Within MACE-MPA-0 (machine-learned potential), monoclinic Ti₄S₆TeSe [Cm] (remark: doubtful: it includes the strain energy of another functional's geometry) is found to have a ΔHf of -1.19 eV/atom.
Within r2SCAN+D3(BJ), a freestanding sheet of tetragonal Ca₂FeO₃Br [P4/nmm] (1 layer) (remark: not the ground state) is found to have a WF of 4.84 eV.
Within PET-OMat-S (machine-learned potential), HfZrTi6Mn4 [I4/mmm] is found to have a compression modulus of 124 GPa.
The (110) facet of tetragonal VPt₄ [I4/m] (4.3 Å film) was studied in r2SCAN+SOC, where its electronic DOS in a window of about ±0.2 eV centered on the Fermi energy equals 1.421 states/eV per atom.
ZrAuZn2 [F-43m] was studied in AM05, where its electronic DOS in a window of about ±0.4 eV centered on the Fermi energy equals 0.343 states/eV per atom.
Within DFT-PBEsol, monoclinic MgHgCd₂S₄ [Cm] (remark: doubtful: it relaxed to a cell whose proportions differ from the given one's by over 8%) is found to have a V/N of 24.3 Å³/atom.
monoclinic titanium disilicide [P2₁/m] was studied in DFT-PBEsol, where its Debye temperature derived from elastic moduli equals 721.0 K. In experiments on TiSi2 (Fddd), the Debye temperature is 662 K (single crystal, calorimetric, T^3 term of the specific heat).
La substituting for Ca (next to 8 Ag) in Ca3Ag2Ga [P4/mmm] (3.7% La) was studied in GAM, where its electronic DOS in a window of about ±0.4 eV centered on the Fermi energy equals 0.765 states/eV per atom.